{"formula": "NiPtF6 (nickel platinum fluoride)", "sg": "R-3", "xc": "vdW-DF-C09", "magnetic moment [μB/atom]": 0.25, "experimental value": "saturation moment per atom = 0.136 μB (LiSbF6 type, 4.2 K, magnetization vs 1/H)"}
{"formula": "FePt2Zn", "sg": "P4/mmm", "case": "+2.4% biaxial strain in the (001) plane", "xc": "PBEsol+SOC", "magnetic moment [μB/atom]": 0.87}
{"formula": "intermetallic LuBi", "sg": "Pm-3m", "xc": "HSE06", "density of states within about 0.2 eV of the Fermi level [states/eV per atom]": 0.498}
{"formula": "Cu2ZnSnS4", "sg": "Pmn21", "case": "+2.4% biaxial strain in the (010) plane", "xc": "SevenNet-l3i5 (machine-learned potential)", "volume [Å³/atom]": 20.9, "experimental value": "unstrained Cu2ZnSnS4 (I-4): volume = 20.02 Å³/atom (293 K, diffraction)"}
{"formula": "ScCrO4", "sg": "Cmcm", "xc": "LAK", "remark": "doubtful: it includes the strain energy of another functional's geometry", "energy relative to the I41/amd structure [meV/atom]": 24.31}
{"formula": "Cd4SnO5 (cadmium tin oxide)", "sg": "I4", "xc": "MACE-MPA-0 (machine-learned potential)", "volume [Å³/atom]": 14.3}
{"formula": "ZnSnN2 (zinc tin nitride)", "sg": "P21/c", "xc": "SevenNet-0+D3(BJ) (machine-learned potential)", "bulk modulus [GPa]": 130}
{"formula": "V2Pt2S6TeSe", "sg": "P1", "case": "no spin", "xc": "r²SCAN+D3(BJ)", "calculated band gap [eV]": 0.00}
{"formula": "intermetallic Hf5IrGa2", "sg": "I4/mmm", "xc": "PBEsol", "remark": "without LO-TO splitting", "highest zone-center phonon [cm-1]": 204}
{"formula": "Ba2Mg6Si2Ge", "sg": "Imm2", "xc": "r2SCAN", "formation energy [eV/atom]": -0.32}
{"formula": "In3Al2P3Sb2", "sg": "Imm2", "case": "+1% uniaxial strain along [100], other dimensions held", "xc": "evGW0@r²SCAN", "calculated smallest direct gap [eV]": 1.155}
{"formula": "ZrTa4", "sg": "Fmmm", "xc": "EAM (force field)", "bulk modulus [GPa]": 173}